DFT results

half-Heusler TiPtGe (space group No. 216) by DFT (LDA) → lowest zone-centre optic mode frequency (negative when imaginary) 203.1 cm^-1
orthorhombic K<sub>3</sub>AgCl<sub>4</sub> (space group No. 65) by r2SCAN+D4 → lowest zone-centre optic mode frequency (negative when imaginary) 35.67 cm^-1, ε<sub>∞</sub> (isotropic average) 2.634, long-wavelength index of refraction (isotropic average) 1.623
B5P3AsSb (space group R3m) by PET-OMat-S (machine-learned potential) → atomic volume 13.5 A^3/atom
tetragonal Mg<sub>2</sub>TaCu (space group No. 139) by BLYP → E<sub>form</sub> 0.19 eV atom⁻¹
tetragonal Cs<sub>2</sub>MoF<sub>5</sub> (space group No. 123), (001) biaxial strain, ε<sub>∥</sub> = +1.5%, ε<sub>⊥</sub> = 0 by PBEsol+DMFT (remark: not the ground state) → largest screened d-shell local moment in the paramagnetic phase 2.855 Bohr magnetons, max. instantaneous d moment 2.950 Bohr magnetons
tetragonal Hg<sub>4</sub>CdS<sub>3</sub>Se<sub>2</sub> (space group No. 107) by DFT-PBEsol (remark: without LO-TO splitting) → highest optical phonon frequency at Γ 241 cm^-1
PtAgCu3 (space group Cm) by MS-PBEl → atomic volume 13.4 A^3/atom
ZrZnAg (space group I4mm) by AM05 → density of states N(E) averaged over approximately E<sub>F</sub> ± 0.2 eV 0.921 states/eV per atom, ⟨v<sub>F</sub>⟩ 4.218 10⁵ m/s
triclinic Ag<sub>2</sub>HPS<sub>4</sub> (space group No. 1) by TASK → m<sub>e</sub>* 0.72 m_e
orthorhombic ZnP<sub>2</sub> (space group No. 33) by DFT-HSE06 → computed smallest direct gap 2.580 eV; vs experimental value: ZnP2 (P43212): smallest direct gap 2.46 eV (at an unstated temperature)
Y2RuTe (space group R-3m) by DFT-PBEsol → computed electronic band gap 0.00 eV
Nb3Sb (space group Pm-3n), at 2 GPa by rSCAN → density of states N(E) averaged over approximately E<sub>F</sub> ± 0.2 eV 0.487 states/eV per atom
L12 Ni<sub>3</sub>Ge (space group No. 221), (111)-plane biaxial strain: -1.5% by DFT-HSE06 → ⟨v<sub>F</sub>⟩ 1.911 10⁵ m/s, ΔE vs. the undeformed cell 6.557 meV atom⁻¹, average in-plane stress (σ<sub>xx</sub> + σ<sub>yy</sub>)/2 (tensile > 0) -6.572 GPa
orthorhombic CaPd<sub>2</sub>As<sub>2</sub>P<sub>2</sub> (space group No. 71) by DFT-r2SCAN → volumetric mass density 5.304 g/cm^3, mean NN distance 2.448 Å, lattice parameter along the a axis 5.467 Å, cell length b 7.155 Å, unit-cell parameter c 7.438 Å, mean separation ⟨d⟩ between phosphorus and its 4 closest neighbors 2.336 Å
ordered K0.5Rb1.5PdH2 (space group Amm2) by EV93 → ε<sub>∞</sub> (isotropic average) 4.548, long-wavelength index of refraction (isotropic average) 2.132
orthorhombic Ge<sub>2</sub>N<sub>2</sub>O (space group No. 36), +2% strain applied along the [010] axis by DFT-HSE06 → computed smallest direct gap 4.489 eV
hexagonal AgLa<sub>2</sub>C<sub>3</sub>O<sub>9</sub>F (space group No. 187) by DFT-r2SCAN (remark: without LO-TO splitting) → highest optical phonon frequency at Γ 1468 cm^-1
rhombohedral Cd<sub>5</sub>STe<sub>4</sub> (space group No. 160) by DFT-HSE06 → computed electronic band gap 1.14 eV
rhombohedral ZnCrF<sub>6</sub> (space group No. 148), -2.4% strain applied along the [0001] axis by HISS → net magnetic moment μ 0.25 Bohr magnetons per atom
MnIr2Ga (space group Fm-3m) by DFT-r2SCAN → atomic volume 13.8 A^3/atom
CsNbO3 (space group R3m) by SevenNet-l3i5 (machine-learned potential) (remark: without LO-TO splitting) → highest optical phonon frequency at Γ 640 cm^-1
rhombohedral TiCoGe<sub>2</sub>Si<sub>2</sub> (space group No. 160) by AM05 → density of states N(E) averaged over approximately E<sub>F</sub> ± 0.2 eV 0.353 states/eV per atom
cubic Ag<sub>3</sub>NbSe<sub>4</sub> (space group No. 215) by PET-OMat-S (machine-learned potential) → G<sub>H</sub> 9.76 GPa, Hill Young's modulus E<sub>H</sub> 25.51 GPa, stiffness matrix element C11 45.33 GPa, stiffness matrix element C12 10.26 GPa, stiffness matrix element C44 6.46 GPa, Poisson's ratio ν<sub>H</sub> in the Hill approximation 0.306
AgIr7 (space group P4/mmm) by DFT-r2SCAN → atomic volume 14.6 A^3/atom
Na2TiSe3 (space group Imm2), on the lattice of Ag2TiSe3 by DFT-r2SCAN → ε<sub>∞</sub> (isotropic average) 4.607, long-wavelength index of refraction (isotropic average) 2.146
orthorhombic Mo<sub>4</sub>N<sub>3</sub> (space group No. 65) by PET-OMAD-S (machine-learned potential) → G<sub>H</sub> 151.5 GPa, Hill Young's modulus E<sub>H</sub> 395.0 GPa, Poisson's ratio ν<sub>H</sub> in the Hill approximation 0.303, longitudinal sound speed in the polycrystalline material 7.506 km s⁻¹, transverse wave speed c<sub>T</sub> in a polycrystalline solid 3.988 km s⁻¹, Debye temperature from elastic constants 603.9 K
orthorhombic TaTiW (space group No. 74) by DFT-r2SCAN → λ 0.519, electronic mean free path at T = 300 K 2.688 nm
tetragonal HfNbInAl (space group No. 99) by TM → density of states N(E) averaged over approximately E<sub>F</sub> ± 0.2 eV 0.478 states/eV per atom, ⟨v<sub>F</sub>⟩ 4.106 10⁵ m/s
trigonal SnVAsO<sub>6</sub> (space group No. 149) by LDA+U (remark: not the ground state) → net magnetic moment μ 0.22 Bohr magnetons per atom
hexagonal SrCaNBr (space group No. 186) by GW (G0W0 from HSE06) → computed smallest direct gap 3.928 eV
double perovskite MgLa<sub>2</sub>GeO<sub>6</sub>, uniaxially strained by +3% along [11-20], zero transverse strain by HSE12+SOC → computed smallest direct gap 6.525 eV, ΔE vs. the undeformed cell 9.366 meV atom⁻¹, uniaxial stress (tension positive) 8.380 GPa
cubic GaNbO<sub>4</sub> (space group No. 216), +1.5% strain applied along the [110] axis by DFT-r2SCAN → ΔE vs. the undeformed cell 0.942 meV atom⁻¹, uniaxial stress (tension positive) 0.816 GPa